Simulation summary

When tetragonal Cu2HgPbS4 in I-42m is calculated with GGA-PBEsol, the formation energy is -0.24 eV/atom. When Ge5SSe3Te in R3m (-0.5% biaxial strain in the (0001) plane) is calculated with HSE, the calculated band gap is 0.44 eV. When cubic ordered Ba0.5Sr0.5NiO3 in Fm-3m is calculated with GGA-PBEsol (remark: doubtful), the density of states within about 0.4 eV of the Fermi level is 1.038 states/eV per atom, the spin polarisation near the Fermi level is -41.52 %, the shear modulus (Hill average) is 63.77 GPa, the Young's modulus (Hill average) is 168.4 GPa, the highest zone-centre vibration of the computed cell is 569.4 cm⁻¹ and the Poisson's ratio (Hill average) is 0.320. When BeHgZnSe3 in Imm2 is calculated with GLLB-SC, the hole mass (harmonic mean over directions) is 0.255 m_e. When SnGe2Si2 in R3m is calculated with r²SCAN, the formation energy is 0.10 eV/atom. When rhombohedral Hf2RhTa3 in R-3m is calculated with SevenNet-l3i5 (machine-learned potential), the elastic constant C44 is 25.72 GPa, the Poisson's ratio (Hill average) is 0.408, the longitudinal speed of sound in a polycrystal is 3.725 km/s, the transverse speed of sound in a polycrystal is 1.468 km/s and the elastic Debye temperature is 185.4 K. When monoclinic GeO2 in P2_1/c (on the lattice of TiO2) is calculated with DD-RSH-CAM, the calculated smallest direct gap is 4.242 eV. Experimentally, unstrained GeO2 (rutile, P42/mnm) has a band gap of 4.68 eV (10 K, optical absorption). When tetragonal NScZnZr2 in P4/mmm is calculated with HSE, the volume is 17.1 Å³/atom. When trigonal Cu2O2PbS2Sr in P3m1 is calculated with rVV10, the elastic constant C33 is 82.20 GPa, the elastic constant C44 is 22.84 GPa and the Poisson's ratio (Hill average) is 0.353. When hexagonal Al3Si2Sr3Zn in P-62m is calculated with HSE (remark: doubtful: it includes the strain energy of another functional's geometry), the formation energy is -0.28 eV/atom. When CrIr3 in R-3m is calculated with GGA-PBEsol (remark: doubtful: two programs disagree under PBEsol), the largest spin moment on one atom is 1.579 μB. We ran r²SCAN on BaLu2O4 in Fd-3m and found that its lowest optical phonon at the zone centre (negative if imaginary) is 85.36 cm⁻¹, its mean lattice thermal conductivity at 300 K is 7.803 W/(m K) and its mean lattice thermal conductivity at 300 K with a single isotope of each element is 7.811 W/(m K). When rhombohedral CdPb3S2Se2 in R3m is calculated with SCAN+rVV10 (remark: doubtful: it includes the strain energy of another functional's geometry), the formation energy is -0.59 eV/atom. We ran GGA-PBEsol on trigonal HgIO6Y in P312 (remark: without LO-TO splitting) and found that its highest zone-center phonon frequency is 695 cm-1. We ran Stillinger-Weber (force field) on rhombohedral ordered Cd0.6Hg0.4Se in R3m (-0.5% biaxial strain in the (10-10) plane) (remark: without LO-TO splitting) and found that its highest zone-center phonon frequency is 256 cm-1. We ran r²SCAN on monoclinic Au2Rb2Te4Th in C2/m (on the lattice of K2ThAu2Te4) (remark: doubtful) and found that its static dielectric constant is 11.9. We ran r²SCAN on monoclinic MgO3Ti in C2/m and found that its density is 3.473 g/cm³, its mean distance to the nearest neighbour is 1.853 Å, its lattice constant a is 12.78 Å, its lattice constant b is 3.166 Å, its lattice constant c is 5.807 Å and its β of the conventional cell is 101.9 °. Measurements on MgO3Ti (rhombohedral, R-3) find a density of 3.84 g/cm³. We ran HSE on trigonal ordered Mg0.5Zn0.5S0.75Te0.25 in P3m1 and found that its lowest optical phonon at the zone centre (negative if imaginary) is 40.79 cm⁻¹. When orthorhombic AuPd3W2 in Pmm2 (+2.4% uniaxial strain along [001]) is calculated with r²SCAN, the lattice constant a is 2.770 Å, the lattice constant b is 3.945 Å, the lattice constant c is 8.442 Å, the density is 15.91 g/cm³, the mean distance to the nearest neighbour is 2.751 Å and the shortest distance from Pd to its first shell of neighbours is 2.740 Å. When rhombohedral ordered LiCl0.5Br0.5 in R-3m is calculated with HSE, the volume is 18.6 Å³/atom. When orthorhombic Cu2HgSe2SnTe2 in Fmm2 (+0.5% uniaxial strain along [010]) is calculated with optB88-vdW, the volume is 29.2 Å³/atom. When tetragonal AgCu2Ta in P4/mmm is calculated with PET-OMat-S (machine-learned potential) (remark: without LO-TO splitting), the highest zone-center phonon frequency is 204 cm-1. When monoclinic CdO3Sn in P2_1/m is calculated with GGA-PBEsol, the lowest optical phonon at the zone centre (negative if imaginary) is 51.26 cm⁻¹. When tetragonal ordered Ba0.5Ca0.5WO4 in I-4m2 (on the lattice of BaSrW2O8) is calculated with r²SCAN (remark: without LO-TO splitting), the highest zone-center phonon frequency is 965 cm-1. We ran DFT-LDA on Sn3GeSe8 in P2/m and found that its shear modulus (Hill average) is 19.56 GPa, its Young's modulus (Hill average) is 50.27 GPa and its Poisson's ratio (Hill average) is 0.285. We ran r²SCAN on tetragonal F6MgRa2 in I4/mmm (on the lattice of Ba2MgF6) (remark: without LO-TO splitting) and found that its highest zone-center phonon frequency is 578 cm-1. When trigonal PtS3SeTa in P3m1 is calculated with GGA-PBEsol (remark: doubtful: it includes the strain energy of another functional's geometry), the formation energy is -0.72 eV/atom. When zinc blende Si0.5Ge0.5 (+0.5% biaxial strain in the (111) plane) is calculated with PBEsol on HSE06 bands with spin–orbit coupling, the electron mobility at 300 K (mean over directions) is 894.1 cm²/(V s), the electron mobility at 300 K (in the strained plane, on average) is 927.8 cm²/(V s), the electron mobility at 300 K (normal to the strained plane) is 826.8 cm²/(V s), the hole mobility at 300 K (mean over directions) is 1975 cm²/(V s), the hole mobility at 300 K (in the strained plane, on average) is 1117 cm²/(V s) and the hole mobility at 300 K (normal to the strained plane) is 3690 cm²/(V s). We ran LDA+SOC on ZrMo2B2 in I4/mmm and found that its density of states within about 0.2 eV of the Fermi level is 0.342 states/eV per atom. When rhombohedral AuCa2Co3 in R-3m (+2% biaxial strain in the (10-10) plane) is calculated with DFT-LDA, the density of states within about 0.2 eV of the Fermi level is 0.883 states/eV per atom, the spin polarisation near the Fermi level is -61.91 % and the largest spin moment on one atom is 1.409 μB. When tetragonal ordered Hg0.25Zn0.75S in P-4m2 is calculated with Stillinger-Weber (force field), the volume is 21.0 Å³/atom. We ran GGA-PBEsol on Ag2SnCl6 in R-3 and found that its shear modulus (Hill average) is 4.03 GPa, its Young's modulus (Hill average) is 10.45 GPa, its elastic constant C11 is 39.93 GPa, its elastic constant C12 is 21.93 GPa and its elastic constant C13 is 0.36 GPa.